HSE06 gives TaSi4C3Ge2 (space group Cm) a calculated band gap of 0.00 eV. WC predicts that tetragonal barium peroxide has a calculated minimum direct band gap of 2.004 eV. PET-OMat-S (machine-learned potential) predicts that RbNaZn2Bi2 (space group P-3m1) has a modulus of rigidity (Hill average) of 14.33 GPa, a VRH-averaged elastic modulus E of 34.88 GPa, an elastic stiffness constant C11 of 67.51 GPa, an elastic stiffness constant C12 of 18.55 GPa, an elastic stiffness constant C13 of 6.42 GPa and an elastic stiffness constant C33 of 20.87 GPa. r2SCAN gives NiCo5 (space group P2/m) a mean density of states in a window of roughly ±0.2 eV centred on E_F of 0.900 states/eV per atom, a spin polarisation near the Fermi level of -71.02 % and a largest on-site spin moment of 1.977 μB. r2SCAN predicts that Ra4SO3 (space group C2/m) has a ρ of 7.441 g/cm^3, a mean nearest-neighbour distance of 2.813 Å, a lattice parameter along the a axis of 15.44 Å, a length of lattice vector b of 3.926 Å, a unit cell dimension c of 7.740 Å and a β angle of the conventional unit cell of 110.6 degrees. RPA@r²SCAN predicts that MgScIrPt (space group P4mm) has a formation energy per atom of -0.94 eV atom⁻¹. optPBE-vdW predicts that scandium niobate (space group C2/c) has a K_0 of 153 GPa. SCAN+rVV10 predicts that Ba2NaAuO4 (space group P4/mmm) (remark: doubtful) has an average electron effective mass of 0.72 m_e. LDA predicts that ZrNi2P2 (space group I4/mmm) (-0.5% biaxial strain parallel to (100)) has a mean density of states in a window of roughly ±0.2 eV centred on E_F of 0.373 states/eV per atom. HSE06 predicts that Rb4Br2IClF4 (space group Amm2) (remark: doubtful: it includes the strain energy of another functional's geometry) has a formation energy per atom of -1.87 eV atom⁻¹. SevenNet-l3i5 (machine-learned potential) gives IrNi5 (space group Cmmm) a modulus of rigidity (Hill average) of 91.86 GPa, a VRH-averaged elastic modulus E of 244.7 GPa, an isotropic Poisson ratio (VRH) of 0.332, a longitudinal acoustic velocity (polycrystalline average) of 5.567 km s⁻¹, a shear sound speed (polycrystalline) of 2.791 km s⁻¹ and a θ_D from elastic constants of 414.1 K. rev-vdW-DF2 predicts that TiMo2AlC2 (space group P63/mmc) has a calculated band gap of 0.00 eV. PET-MAD-S 1.6 (machine-learned potential) gives Sc4Zn3Si (space group R-3m) a K_0 of 79 GPa. rev-vdW-DF2 gives La2Cu (space group Pnnm) a calculated band gap of 0.00 eV. PET-OMat-S+D3(BJ) (machine-learned potential) gives Si3GeTe4I4 (space group P1) (-2.25% biaxial strain parallel to (010)) (remark: without LO-TO splitting) a highest optical phonon frequency at Γ of 470 1/cm. rVV10 predicts that WMoTe4 (space group R3m) (remark: without LO-TO splitting) has a highest optical phonon frequency at Γ of 271 1/cm. HISS+SOC predicts that LuZr3 (space group P-6m2) has a mean density of states in a window of roughly ±0.2 eV centred on E_F of 0.718 states/eV per atom and an average band velocity magnitude at E_F of 3.427 10⁵ m/s. PET-OMat-S (machine-learned potential) predicts that CsKRb2Mg4As4 (space group I4mm) has a volume of 29.9 Å3/atom. r2SCAN gives KLaTi2O6 (space group C2/m) (+1% [010] uniaxial strain) a lattice parameter along the a axis of 11.37 Å, a length of lattice vector b of 5.467 Å, a unit cell dimension c of 5.890 Å, a ρ of 3.612 g/cm^3, a mean nearest-neighbour distance of 1.983 Å and a d_min(Ti–first shell) of 1.740 Å. HSE06 predicts that BaAg2Se2 (space group I4/mmm) (at the lattice parameters of BaAg2S2) has a calculated minimum direct band gap of 1.842 eV. LDA gives Cd3HgS3Se (space group R3m) a θ_D from elastic constants of 196.2 K. HSE06 predicts that MgCdSe2 (space group R3m) (-3.6% [0001] uniaxial strain) has a lattice parameter along the a axis of 4.324 Å, a unit cell dimension c of 20.15 Å, a ρ of 4.498 g/cm^3, a mean nearest-neighbour distance of 2.578 Å, a d_min(Cd–first shell) of 2.638 Å and a longest Cd–X distance (X = first-shell neighbor) of 2.638 Å. r2SCAN gives hexagonal zinc telluride (space group P6_3mc) (+1.5% [0001] uniaxial strain) a volume of 28.8 Å3/atom. Experimentally, unstrained ZnTe (P63mc) has a volume of 27.59 Å³/atom (diffraction). HSE06 gives Cs2RbTlCl4 (space group I4/mmm) (+2% uniaxial strain along [001], other dimensions held) a mean nearest-neighbour distance of 3.402 Å, a d_min(Tl–first shell) of 3.378 Å and a longest Tl–X distance (X = first-shell neighbor) of 3.416 Å. r2SCAN gives D022 TaNi3 (space group I4/mmm) (-1.2% biaxial strain in the (001) plane) (remark: without LO-TO splitting) a highest optical phonon frequency at Γ of 265 1/cm. r2SCAN gives BeGeSb2 (space group I-42d) (remark: without LO-TO splitting) a highest optical phonon frequency at Γ of 496 1/cm. revTPSS predicts that Ag2CdTiTe4 (space group I-42m) (remark: doubtful: it includes the strain energy of another functional's geometry) has a formation energy per atom of -0.20 eV atom⁻¹. HSE12 predicts that Fe2Co3 (space group I4/mmm) has a mean density of states in a window of roughly ±0.2 eV centred on E_F of 0.174 states/eV per atom, a spin polarisation near the Fermi level of 17.84 % and a largest on-site spin moment of 3.288 μB. r²SCAN+D3(BJ)-ATM gives K2TiCl2I4 (space group C2/m) (remark: without LO-TO splitting) a highest optical phonon frequency at Γ of 362 1/cm. rVV10 gives TiSnSSe3 (space group P3m1) (at p = 1.5 GPa) a lowest q = 0 optical phonon frequency ν_opt (minus sign if imaginary) of 29.14 1/cm. mBJ predicts that Mg2Cd3S4Se (space group Imm2) has a calculated band gap of 2.95 eV. HSE06 predicts that W2Ta2C3 (space group C2/m) has a θ_D from elastic constants of 494.5 K.